NaSb [P4/mmm], +2% biaxial strain in the (001) plane; GGA-PBEsol; DOS within ~0.2 eV of EF: 0.340 states/eV per atom; Fermi-surface average of vF: 11.38 10⁵ m/s; E_strained − E_unstrained: 5.200 meV per atom; avg. in-plane stress (+ = tension): 1.895 GPa
SnSe₂, nanosheet; PBE0@PBE; conduction band minimum below the vacuum level: 4.71 eV
wurtzite CdO; TPSS; V/N: 16.8 Å³ per atom [expt.: CdO (Fm-3m): volume = 12.95 Å³/atom (diffraction)]
Mg₂AsI [R3m], with the lattice vectors of Mg₂AsBr; vdW-DF (remark: without LO-TO splitting); highest Γ-point phonon frequency: 348 cm⁻¹
ZrSi2-type HfGe₂, -0.5% isotropic strain within the (001) plane; r²SCAN; lattice constant a: 3.766 Å; length of lattice vector b: 14.92 Å; lattice constant c: 3.757 Å; crystallographic density Dx: 10.19 g cm⁻³; nearest-neighbor distance averaged over all atoms: 2.664 Å; minimum first-shell coordination distance d_min of Ge: 2.582 Å [expt.: HfGe2 (Cmcm): a = 3.815, b = 15.004, c = 3.78 Å (diffraction, on the paper's own axes)]
B20 NiSi [P213]; RPBE; DOS within ~0.2 eV of EF: 0.359 states/eV per atom
Hf2NbMoN4 [P3m1], -1.6% biaxial strain in the (0001) plane; PET-OMat-S (machine-learned potential); V/N: 11.2 Å³ per atom
Sc₅AlN₆ [C2/m], uniaxial strain ∥ [100]: -1%; GGA-PBEsol (remark: doubtful: the gap is so narrow that the bands may be crossed or inverted); calculated band gap: 0.07 eV
K₂CdSiSe₄ [I-4]; GGA-PBE; lowest q = 0 optical phonon frequency ν_opt (minus sign if imaginary): 35.87 cm⁻¹; mean high-frequency relative permittivity: 4.996; long-wavelength refractive index n∞ averaged over polarisation directions: 2.235; optical birefringence (extraordinary minus ordinary): -0.095
InSe, nanosheet; GGA-PBE; conduction band minimum below the vacuum level: 3.79 eV
Hf₂TaNbC₄ [Imma], Imma-ordered, unlike-pair fraction 62%; PET-MAD-S 1.6 (machine-learned potential); E_f: -0.93 eV per atom
PdPt2Co3O6 [C2/m], -2.4% biaxial strain in the (001) plane; PET-OMat-S (machine-learned potential); E_strained − E_unstrained: 14.21 meV per atom; avg. in-plane stress (+ = tension): -9.467 GPa